[SevenNet-l3i5 (machine-learned potential)] Pd₃Bi₂O₂ [#166]: cell volume per atom = 19.0 Å³/atom
[DFT-PBEsol] chalcopyrite magnesium silicon nitride [#122]: cell volume per atom = 10.8 Å³/atom
[PET-MAD-S 1.6 (machine-learned potential)] Sc₃InN₄ [#139]: cell volume per atom = 11.7 Å³/atom
[GFN1-xTB (tight binding)] beta-gallium oxide [#12], +1.2% biaxial strain parallel to (001): cell volume per atom = 11.4 Å³/atom; vs experiment: unstrained Ga2O3 (C2/m): volume 10.44 Å³/atom (273 K, diffraction)
[DFT-PBE] GaAlO₃ [#161]: cell volume per atom = 9.4 Å³/atom
[DFT-PBEsol] NbW₂Mo₂ [#69]: cell volume per atom = 15.9 Å³/atom
[PBEsol+D3] cesium tin(IV) iodide double perovskite, +1.5% biaxial strain parallel to (001): cell volume per atom = 41.2 Å³/atom; vs experiment: unstrained Cs2SnI6 (Fm-3m): volume 43.67 Å³/atom (293 K, diffraction)
[PBE+D3(BJ)] CuAsBr₄ [#12]: cell volume per atom = 26.0 Å³/atom